CuCdAlTe3 [Cm] by a model fitted to full electron-phonon transport (PBEsol, on bands fitted to HSE06's, with spin-orbit coupling) => n-type PF_max (averaged over directions, model fitted to full electron-phonon matrix elements) 11 μW/(cm K²)
BaCo2Ge2 [I4/mmm, no. 139], start: PBEsol by G0W0 from PBEsol => excited-electron lifetime at 2 eV from one-shot GW on top of PBEsol 4.2 fs, PBEsol+G₀W₀ inelastic mean free path (IMFP) of 2 eV electrons 2.93 nm, G0W0/PBEsol hot-hole lifetime at 2 eV 3.1 fs, hole λ_inel (2 eV, G₀W₀ on PBEsol) 0.5 nm, PBEsol+G₀W₀ inelastic mean free path (IMFP) of 5 eV electrons 1.2 nm
CuGa2AsSe2 [I-4m2, no. 119] by r2SCAN+rVV10 => mass density 5.52 g/cm^3, E_hull (compound itself excluded from the hull) 13 meV per atom, cohesive energy per atom 3.62 eV per atom
TaMo3Ga2C2 [P3m1, no. 156] by r2SCAN, at 300 K with vibrations => r2SCAN volume at 300 K including vibrational effects 13.63 Å^3/atom
PbTi2O6 [C2/m, no. 12] by r2SCAN => bulk modulus 160 GPa
SrGa2(SeO3)4 [P-1, no. 2] by Boltzmann equation in r2SCAN => off-diagonal share of the lattice thermal conductivity at 300 K from r2SCAN Boltzmann transport 17.58 %, κph anisotropy ratio (max/min, 300 K, r2SCAN-BTE) 1.56, smallest principal value of the lattice thermal conductivity tensor at 300 K calculated with the r²SCAN functional 1.99 W/mK, mean relative phonon linewidth at 300 K (BTE, r2SCAN) 2.47 %, isotropic average of the lattice thermal conductivity tensor at 300 K (Boltzmann transport, r2SCAN meta-GGA) 2.44 W/mK
AgFeV2O7 [P-1, no. 2] by Meep, on r2SCAN+U with the gap of HSE06 => ER of the wire-grid polarizer (WGP) at 365 nm 2.8 dB, wire-grid polarizer transmittance at 365 nm 91 %
copper(II) iodate (Cu(IO3)2) [P21, no. 4] by Boltzmann equation in r2SCAN+U (remark: without scattering by spins) => lattice thermal conductivity anisotropy κ_max/κ_min at 300 K (r2SCAN+U, BTE) 1.84, lowest directional κL at 300 K (r2SCAN+U, phonon BTE) 1.18 W/mK, κl,avg at T = 300 K from r²SCAN+U 1.60 W/mK
lithium metatitanate (Li2TiO3) [C2/m, no. 12] by r2SCAN => G 80 GPa, Young's modulus 196 GPa
SrPdPb [Pnma, no. 62], (100) face by r2SCAN => vacuum work function 2.50 eV
AgMg2GaS4 [I-42m, no. 121], temperature: 300, mass of: Mg, mass: 9.0 by Boltzmann equation in r2SCAN, with Mg's mass set to 9 => relative coherence contribution to the lattice thermal conductivity at 300 K (BTE, r2SCAN, one element's mass changed) 4.29 %, four-phonon contribution to the total scattering rate of heat-carrying phonons at 300 K with one element's mass modified (BTE, r2SCAN) 20.0 %, mean free path above which phonons carry half of the heat at 300 K (Boltzmann transport equation, r²SCAN, altered mass for one element) 35.7 nm, κph,a (300 K, r2SCAN BTE, modified mass for one atomic species) 3.57 W/mK, b-direction κph at 300 K from the Peierls–Boltzmann equation at the r²SCAN level, with one element assigned a different atomic mass 3.57 W/mK, r²SCAN Boltzmann transport lattice thermal conductivity κ_lat along c at 300 K with an artificial mass for one element 2.93 W/mK
La3IrSn [Pnma, no. 62] by r2SCAN, from the optical spectrum => intraband plasma energy ħω_p 1.60 eV
Sc4AsSe3 [Pm-3m, no. 221] by r2SCAN => Fermi-surface variation of the superconducting energy gap Δ calculated with r2SCAN 78 %, r2SCAN superconducting coherence length in the clean limit 378 nm, r2SCAN London penetration depth λL in the clean limit 47 nm, electron–phonon coupling constant times mean square phonon energy in r2SCAN 184 meV², logarithmic moment ω_log of the Eliashberg spectral function at the r2SCAN level 17.1 meV
B2 NiAl [Pm-3m] by r2SCAN => λ⟨ω²⟩ (r2SCAN, with any SOC correction) 159 meV², ω_log (r2SCAN, with any SOC correction) 20.2 meV
Bi2AlSe2BrCl4 [P-1, no. 2] by HSE06 => calculated Eg 1.83 eV
ScTiN2 [P4/mmm, no. 123] by r2SCAN => formation enthalpy -2.03 eV per atom
Ca4SnS5 [I4/mmm, no. 139] by HSE06 => formation enthalpy -1.92 eV per atom
Zn2TeO5 [P21, no. 4], wavelength: 193, thickness: 1200, diameter: 40, bias: 3, gap: HSE06, bands: semilocal by HSE06, with r2SCAN's spin-orbit correction => calculated photodiode band gap 2.75 eV
lithium hexaboride (LiB6) [Pm-3m, no. 221] by r2SCAN, from the optical spectrum => intraband plasma energy ħω_p 5.12 eV
Li4CoF7 [F-43m, no. 216] by r2SCAN+U => net magnetic moment μ 0.00 μ_B/atom
CuGeAsS [R3m, no. 160], (0001) face by r2SCAN => specific surface energy 0.33 J m⁻²
Ta5Rh [C2/m, no. 12] by r2SCAN+rVV10 => bulk modulus 228 GPa
BaCu2Se2 [Pnma] by AMSET without the carriers' screening of phonons (r2SCAN's bands fitted to HSE06's, with spin-orbit coupling) => fraction of hole scattering due to polar phonons in the pure crystal at 600 K 99 %, p-type power factor anisotropy at 600 K (AMSET, best-axis peak over worst-axis value at the same doping) 1.9, maximum p-type power factor along the best axis at 600 K from AMSET 5.9 μW/(cm K²), hole conductivity σp from AMSET (10¹⁹ holes/cm³, 600 K) 16 S/cm, AMSET carrier mobility at a p-type doping level of 10¹⁹ cm⁻³ and T = 600 K 10 cm²/Vs
ZrSn2Se4 [Pbam] by r2SCAN+rVV10 => phonon MFP at 50% of cumulative κL at 300 K from the Boltzmann transport equation with r2SCAN 7.0 nm, isotope-pure κph at T = 300 K, averaged over directions (BTE, r2SCAN) 1.24 W/mK, four-phonon contribution to the total scattering rate of heat-carrying phonons at 300 K (BTE, r2SCAN) 14.4 %, κL along the highest-κ direction at 300 K (r2SCAN, BTE) 2.76 W/mK, relative increase in κph at T = 300 K with all elements monoisotopic (r²SCAN including dispersion forces) 1.27 %
Hf8ON2 [C2/m, no. 12], (001) face by r2SCAN => specific surface energy 1.82 J m⁻²
Ag2MgSnTe4 [I-42m] by r2SCAN+rVV10 => κL along the highest-κ direction at 300 K (r2SCAN, BTE) 1.07 W/mK
calcium pyrovanadate (Ca2V2O7) [C2/m, no. 12] by HSE06 => calculated minimum vertical gap between the valence and conduction bands 4.94 eV; vs experiment: Ca2V2O7 (P-1): band gap = 2.67 eV (powder, UV-visible absorption edge)
rutile MnF2 [P42/mnm] by r2SCAN => formation enthalpy -2.89 eV per atom; vs experiment: formation enthalpy = -189 kcal/mol (298 K)
Ta3NbC [C2/m, no. 12] by r2SCAN => net magnetic moment μ 0.00 μ_B/atom
nickel disilicide (NiSi2) [Fm-3m, no. 225], wavelength: 555, thickness: 10 by PBEsol, from the optical spectrum => intraband plasma energy ħω_p 5.54 eV; vs experiment: plasma energy = 4.6 eV (Drude fit to optical constants)
Al2GeSe [I-42d, no. 122] by PBEsol, with HSE06's band energies => electron weighted mobility μw (mobility × DOS mass^(3/2)) 120 cm²/Vs, weighted hole mobility μ(m*_DOS/me)^(3/2) 160 cm²/Vs, hole mobility perpendicular to the c axis in a tetragonal, trigonal or hexagonal crystal 61 cm²/Vs, c-axis electron mobility (tetragonal, trigonal or hexagonal) 290 cm²/Vs, ambipolar charge-carrier mobility (μ_amb) 91 cm²/Vs
SnW2O8 [P2/c, no. 13] by r2SCAN => lattice thermal conductivity κa at 300 K from r2SCAN BTE calculations 10.21 W/mK, b-axis lattice thermal conductivity at 300 K from the Boltzmann transport equation with r2SCAN 7.73 W/mK, κL along c at 300 K (r2SCAN-BTE) 10.35 W/mK, phonon MFP at 50% of cumulative κL at 300 K from the Boltzmann transport equation with r2SCAN 96.9 nm, isotope-pure κph at T = 300 K, averaged over directions (BTE, r2SCAN) 9.10 W/mK, four-phonon contribution to the total scattering rate of heat-carrying phonons at 300 K (BTE, r2SCAN) 3.8 %